| formula | space group | method | remark | result | experiment |
|---|---|---|---|---|---|
| AuGaSe2 | P42/m | TPSS | - | m_h* (harmonic average over directions) 1.542 m_e | - |
| Sn2BiNbO6 | R3 | rVV10 | doubtful | m_h* (harmonic average over directions) 0.716 m_e | - |
| SrCdSbH | P3m1 | r²SCAN | - | m_h* (harmonic average over directions) 0.254 m_e | - |
| CaAgSb | P63mc | SCAN+rVV10 | doubtful: the gap is so narrow that the bands may be inverted | m_h* (harmonic average over directions) 0.263 m_e | CaAgSb (Pnma): hole mass 0.5 m_e (polycrystal, 323 K, Seebeck and Hall data) |
| Sc2GaAl2N5 | R3m | EV93 | - | m_h* (harmonic average over directions) 0.692 m_e | - |
| CsLuTeSe | R3m | r²SCAN | doubtful | m_h* (harmonic average over directions) 0.432 m_e | - |
| LiTiRhPb | F-43m | LDA | doubtful | m_h* (harmonic average over directions) 1.043 m_e | - |
| Cd3NCl2I | Pm | r2SCAN+rVV10 | doubtful | m_h* (harmonic average over directions) 0.457 m_e | - |
| CaPtAs2O8 | C2/m | r²SCAN | doubtful | m_h* (harmonic average over directions) 2.594 m_e | - |
| MgBe3Se3Te | Pmm2 | r²SCAN | - | m_h* (harmonic average over directions) 0.454 m_e | - |
| ZnIn2SiO6 | R3 | PBEsol | - | m_h* (harmonic average over directions) 2.089 m_e; isotropic shear modulus μ (Hill approximation) 62.27 GPa; E_VRH 162.4 GPa; elastic stiffness constant C11 304.9 GPa; elastic stiffness constant C12 143.7 GPa | - |
| ordered AuBr0.5I0.5 | P-421m | r²SCAN | - | m_h* (harmonic average over directions) 0.592 m_e | - |
| Mg2HgZn2Te5 | R3m | PBEsol | - | m_h* (harmonic average over directions) 0.194 m_e; isotropic shear modulus μ (Hill approximation) 15.24 GPa; E_VRH 40.75 GPa; elastic stiffness constant C11 65.40 GPa; elastic stiffness constant C12 29.86 GPa | - |
| KAlSi | P-6m2 | LDA | doubtful: the gap is so narrow that the bands may be inverted | m_h* (harmonic average over directions) 0.446 m_e | - |
| HfZrSn2S8 | Cm | LDA | doubtful | m_h* (harmonic average over directions) 0.895 m_e | - |
| CaMgPt2O6 | R3 | PBEsol | - | m_h* (harmonic average over directions) 1.927 m_e; isotropic shear modulus μ (Hill approximation) 68.26 GPa; E_VRH 181.7 GPa; elastic stiffness constant C11 292.8 GPa; elastic stiffness constant C12 154.7 GPa | - |
| InGa6P4Sb3 | Cm | r²SCAN | - | m_h* (harmonic average over directions) 0.133 m_e | - |
| BaCa2Pb3S6 | C2/m | r²SCAN | - | m_h* (harmonic average over directions) 0.383 m_e; highest Γ-point phonon frequency of the simulation cell 255.1 cm^-1; E_mix (ref. CaPbS2 and BaPbS2, both R-3m) 13.56 meV atom⁻¹ | - |
| Cs2K2Mg4Sb3As | I4mm | PBEsol | - | m_h* (harmonic average over directions) 0.498 m_e; isotropic shear modulus μ (Hill approximation) 12.36 GPa; E_VRH 30.80 GPa; highest Γ-point phonon frequency of the simulation cell 280.9 cm^-1; E_mix (ref. CsKMg2Sb2 and CsKMg2As2, both P4mm) 9.329 meV atom⁻¹; VRH Poisson's ratio 0.246 | - |
| HfV3S6 | R-3 | HSE03 | - | m_h* (harmonic average over directions) 1.445 m_e; isotropic shear modulus μ (Hill approximation) 29.93 GPa; E_VRH 72.93 GPa; elastic stiffness constant C11 72.09 GPa; elastic stiffness constant C12 21.17 GPa; elastic stiffness constant C13 24.54 GPa | - |
| KLi2Sb | R3m | BLYP | doubtful | m_h* (harmonic average over directions) 0.436 m_e | - |
| GaSc2AlN4 | Cm | r²SCAN | - | m_h* (harmonic average over directions) 0.463 m_e; highest Γ-point phonon frequency of the simulation cell 706.2 cm^-1; E_mix (ref. GaAl3N4 and GaSc3N4, both C2/m) 58.34 meV atom⁻¹ | - |
| Cd4SbAsCl2 | I-4 | optB88-vdW | - | m_h* (harmonic average over directions) 1.555 m_e | - |
| FrCsIn2S4 | C2 | vdW-DF-cx | - | m_h* (harmonic average over directions) 1.537 m_e | - |
| Cd2SnSiN4 | I-4 | LDA | - | m_h* (harmonic average over directions) 0.986 m_e; isotropic shear modulus μ (Hill approximation) 72.54 GPa; E_VRH 189.8 GPa; elastic stiffness constant C11 236.3 GPa; elastic stiffness constant C12 129.7 GPa | - |
| ZnGaAlSeTe3 | P1 | r2SCAN+SOC | - | m_h* (harmonic average over directions) 0.290 m_e | - |
| GaAsSiS | P3m1 | r2SCAN+rVV10 | - | m_h* (harmonic average over directions) 0.389 m_e | - |
| AgRhS2 | R-3m | PBEsol | - | m_h* (harmonic average over directions) 0.883 m_e; isotropic shear modulus μ (Hill approximation) 25.63 GPa; E_VRH 71.06 GPa; elastic stiffness constant C11 136.3 GPa; elastic stiffness constant C12 61.55 GPa | - |
| Sr4MgS5 | I4/mmm | SOGGA11 | - | m_h* (harmonic average over directions) 0.666 m_e | - |
| LiCd2GaO4 | I-42m | TASK | - | m_h* (harmonic average over directions) 0.950 m_e | - |
| Pb6S3SeTe2 | C2/m | r²SCAN | doubtful | m_h* (harmonic average over directions) 0.141 m_e | - |
| Mg6SSe5 | C2/m | r²SCAN | - | m_h* (harmonic average over directions) 0.425 m_e | - |